KSnSb (potassium tin antimonide) (R3m)
functional: r2SCAN meta-GGA
mean atomic volume: 37.0 Å³ per atom
observed: KSnSb (P63mc): volume = 35.89 Å³/atom (diffraction)

InGaAl2P4 (R3m)
functional: GFN1-xTB (tight binding)
mean atomic volume: 22.7 Å³ per atom

Sb2SeTe2 (C2/m)
functional: vdW-DF3-opt1
mean atomic volume: 30.3 Å³ per atom
observed: Sb2SeTe2 (R-3m): volume = 30.32 Å³/atom (302 K, diffraction)

Ti3AgGa2 (P4/mmm)
functional: HSE06 hybrid DFT
mean atomic volume: 16.0 Å³ per atom